Compound; Space group; System; experimental value; Theory; Remark; Highest-frequency Γ mode without LO–TO splitting [cm⁻¹]
WMoTe4; P-6m2; +0.5% biaxial strain in the (0001) plane; -; rev-vdW-DF2; without LO-TO splitting; 282
stishovite (SiO2); P42/mnm; +1.2% uniaxial strain along [110]; unstrained SiO2 (P42/mnm): highest zone-centre phonon = 966.2 cm⁻¹ (Raman); PBEsol; without LO-TO splitting; 914
In2SbI; P63mc; (0001) in-plane biaxial strain of +1%; -; PBE+D3(BJ); without LO-TO splitting; 177
Hf4NbN5; I4/mmm; -; -; PET-OMat-S (machine-learned potential); without LO-TO splitting; 564
Fe2Pt3AuNi2; Pmm2; -; -; SevenNet-0 (machine-learned potential); without LO-TO splitting; 198
In3Ga2AlN6; P3m1; -; -; GFN1-xTB (tight binding); without LO-TO splitting; 532
SnSi5; P3m1; [0001]–[11-20] shear strain: +2.4%; -; r2SCAN; without LO-TO splitting; 494
glaserite-type K3NaSe2O8; P-3m1; uniaxial [1-100] strain of -3%; -; PBEsol; without LO-TO splitting; 905